First-principles data

C8H4N2 [P21/c] by r2SCAN+D3(BJ) => calculated band gap 3.5 eV
Co2Te (cobalt telluride) [Cmcm] by HSE06+D3(BJ) => calculated band gap 0.0 eV
Ti-Mo-Co compound Ti6MoCo5 [Immm] by mBEEF => calculated band gap 0.0 eV
Co2Ni9As [P4/mmm] by PBEsol+DMFT => calculated band gap 0.0 eV
Pt2AgNiSi4 (platinum silver nickel silicide) [Pm] by SCAN => calculated band gap 0.0 eV
Ag-Au compound Ag5Au2 [C2/m], -1% equibiaxial strain in (100) by DFT-r2SCAN => calculated band gap 0.0 eV
Sn2TiO4 (tin titanium oxide) [P42/mbc], +3% [110] uniaxial strain by DD-RSH-CAM => calculated band gap 2.4 eV; vs measured: Sn2TiO4 (P42/mbc): optical gap = 1.5 eV (roughly, the onset of the photovoltage, at an unstated temperature, by surface photovoltage spectroscopy, on a powder)
TaWN2 [P-3m1] by LAK => calculated band gap 0.0 eV
alpha-MoB2 [P6/mmm], -1.5% biaxial strain in the (11-20) plane by DFT-HSE06 => calculated band gap 0.0 eV; vs measured: unstrained MoB2 (hexagonal, P6/mmm): band gap = 0 eV (metallic, no gap)
Ga2TeSe4 [I4/m] by DFT-PBEsol => calculated band gap 1.3 eV
CaSrSTe [R3m] by DD-r2SCANH+SOC => calculated band gap 2.7 eV
Hf-Ru-Rh-In compound HfRuRhIn [P-43m], +1.5% equibiaxial strain in (111) by GAM => calculated band gap 0.0 eV